First-principles data

GeP4Pd2Si5 in P1, triclinic, -1.5% uniaxial deformation along [010] by r²SCAN → volume per atom 17.3 Å3/atom
WMoC (tungsten molybdenum carbide) in Pca2_1, orthorhombic by MACE-MPA-0 (machine-learned potential) → volume per atom 12.6 Å3/atom
ordered InTe0.5Se0.5 in P3m1, trigonal by sX-LDA → volume per atom 31.6 Å3/atom
Ta15Ru in Pm-3m by SG4 → volume per atom 17.4 Å3/atom
α-carbon monoxide by HSE06+D3 → volume per atom 22.1 Å3/atom
Ir3Co4 intermetallic in Imm2, orthorhombic by SevenNet-0 (machine-learned potential) (remark: not the ground state) → volume per atom 12.7 Å3/atom
Ni5AgCu4Bi2 in Cm by GGA-PBEsol → volume per atom 13.5 Å3/atom
Cu2CoSiTe4 in I-42m by SevenNet-0 (machine-learned potential) (remark: not the ground state) → volume per atom 25.9 Å3/atom
GdCoPbSi2 (gadolinium cobalt lead silicide) in Aem2, orthorhombic, at p = 2.5 GPa by GGA-PBEsol → volume per atom 18.1 Å3/atom
MgTaCo4Ga2 intermetallic in P4/mmm, tetragonal, +2.25% uniaxial deformation along [110] by SevenNet-0 (machine-learned potential) → volume per atom 12.8 Å3/atom
Sc4Bi3Se (scandium bismuth selenide) in Cmmm, orthorhombic, ordered Cmmm structure by r²SCAN → volume per atom 25.5 Å3/atom
Ag2BaGeSSe3 in Cm, monoclinic by GGA-PBEsol → volume per atom 25.1 Å3/atom
Au3TaTe4 (gold tantalum telluride) in P-42m, tetragonal, under biaxial strain of +2% in the (001) plane by GGA-PBEsol → volume per atom 27.8 Å3/atom
GaIn3AlN5 (gallium indium aluminum nitride) in R3m, rhombohedral, -2.25% uniaxial deformation along [11-20] by r2SCAN+D4 → volume per atom 13.4 Å3/atom
FeRh2In in P4/mmm, P4/mmm order with 67% unlike pairs by GGA-PBEsol → volume per atom 14.7 Å3/atom
Hf3Zr2VN6 (hafnium zirconium vanadium nitride) in P3m1, trigonal, under biaxial strain of -1% in the (0001) plane by HISS → volume per atom 11.0 Å3/atom
As4In7P2Sb in R3m, rhombohedral, at p = 6 GPa by N12 → volume per atom 25.7 Å3/atom
V3Co in Pm-3n, +2% biaxial strain in the (110) plane by GGA-PBEsol → volume per atom 12.4 Å3/atom
Au4CoSn2S7 (gold cobalt tin sulfide) in C2, monoclinic by GGA-PBEsol (remark: not the ground state) → volume per atom 22.9 Å3/atom
HfRh intermetallic in P4/mmm, tetragonal by PET-OMat-S (machine-learned potential) → volume per atom 17.4 Å3/atom; vs expt.: HfRh (Pm-3m): volume 16.80 Å³/atom (diffraction)
AsB2N in P-4m2, tetragonal by MACE-MPA-0 (machine-learned potential) (remark: doubtful: it relaxed to a cell whose proportions differ from the given one's by over 8%) → volume per atom 9.4 Å3/atom
half-Heusler AsCoTi by SCAN → volume per atom 14.2 Å3/atom
Hf3TaSe8 in P-3m1 by r2SCAN+rVV10 → volume per atom 24.4 Å3/atom
Ti6Co5Ir in Immm, +1% uniaxial strain along [010] by HSE → volume per atom 14.0 Å3/atom